First-principles data

intermetallic RuPt in P4/mmm, biaxial ε∥ = +0.8%, (001) plane
functional: r2SCAN
remark: without LO-TO splitting
top optical phonon: 202 cm-1

tungsten vanadium oxide WVO₄ in P2₁/c
functional: PET-OMat-S (machine-learned potential)
volume: 11.5 Å³/atom

GaAlNP in P3m1
functional: PET-OMAD-S (machine-learned potential)
lowest optical phonon at the zone centre (negative if imaginary): 112.0 cm⁻¹

ordered Sn₀.₅Ge₀.₅ in P2/c
functional: PBE
density of states within about 0.2 eV of the Fermi level: 0.473 states/eV per atom

B3AlP3Sb in Amm2
functional: PBE
density of states within about 0.2 eV of the Fermi level: 0.166 states/eV per atom
shear modulus (Hill average): 58.47 GPa
Young's modulus (Hill average): 146.1 GPa
Poisson's ratio (Hill average): 0.250
Vickers hardness (empirical estimate): 8.829 GPa
longitudinal speed of sound in a polycrystal: 6.853 km/s

ordered Hf₀.₂₅Ti₀.₇₅Si in Pmma
functional: PBE
remark: doubtful: it includes the strain energy of another functional's geometry
energy of formation: -0.47 eV/atom

SnSrZr2O6 in Amm2
functional: PBE
volume: 14.8 Å³/atom

GeSiCSn in Pmm2
functional: PET-OMat-S (machine-learned potential)
energy of formation: 0.41 eV/atom

Ti4Nb2C3N3 in Pm, +0.8% biaxial strain in the (001) plane
functional: r2SCAN
volume: 10.4 Å³/atom

CsCdBr₃ (caesium cadmium bromide) in P6₃/mmc, +1.8% [11-20]/[1-100] shear strain
functional: HSE06@PBE
calculated smallest direct gap: 3.994 eV
experiment: unstrained CsCdBr3 (P63/mmc): optical gap = 4.1 eV (experimental value quoted from earlier work)

B₂NAs in P-4m2, biaxial ε∥ = +0.5%, (110) plane
functional: r2SCAN
volume: 9.6 Å³/atom

potassium zinc bismuth oxide KZn₄BiO₃ in P-6m2
functional: PBE
calculated band gap: 0.00 eV

platinum bismuth selenide Pt₃Bi₂Se₂ in I2₁3, uniaxially strained by +2% along [110]
functional: PBE
density of states within about 0.4 eV of the Fermi level: 0.280 states/eV per atom
energy relative to the unstrained cell: 0.911 meV/atom
uniaxial stress, positive in tension: 0.609 GPa

Al₄SbPS₃ in P-6m2
functional: r2SCAN+D4
calculated band gap: 0.00 eV

Ti₂N₂O in Cmc2₁
functional: MACE-MPA-0 (machine-learned potential)
volume: 16.9 Å³/atom

wurtzite SiGe in P63mc, -1.5% uniaxial strain along [11-20]
functional: GFN1-xTB (tight binding)
volume: 23.0 Å³/atom

Ge3Si3N8 in Imm2
functional: PBEsol
lattice constant a: 5.652 Å
lattice constant b: 5.675 Å
lattice constant c: 8.012 Å
density: 5.353 g/cm³
mean distance to the nearest neighbour: 1.861 Å
shortest distance from Ge to its first shell of neighbours: 1.862 Å

Cs2SnCl3I3 in R3m
functional: PBEsol
energy of formation: -1.36 eV/atom

indium gallium arsenide InGa₅As₆ in P3m1, uniaxial strain ∥ [0001]: -3%, transverse dimensions constant
functional: MACE-MPA-0+D3(BJ) (machine-learned potential)
lowest optical phonon at the zone centre (negative if imaginary): 31.04 cm⁻¹

niobium tungsten platinum silicide Nb₃WPt₄Si₄ in Pm
functional: MACE-MPA-0 (machine-learned potential)
lowest optical phonon at the zone centre (negative if imaginary): 70.10 cm⁻¹

lutetium cobalt nickel carbide Lu₅Co₄Ni₁₅C₆ in P6/mmm
functional: PBE
net moment: 0.00 μB/atom

BVSe₄ in Cmmm, at a pressure of 15 GPa
functional: PBEsol
calculated band gap: 0.00 eV

titanium vanadium oxide TiVO₄ in Pmc2₁
functional: r2SCAN
remark: doubtful: it includes the strain energy of another functional's geometry
energy of formation: -2.91 eV/atom

PbSi₄C₃Ge₂ in R3m, at a pressure of 6 GPa
functional: LDA
volume: 14.0 Å³/atom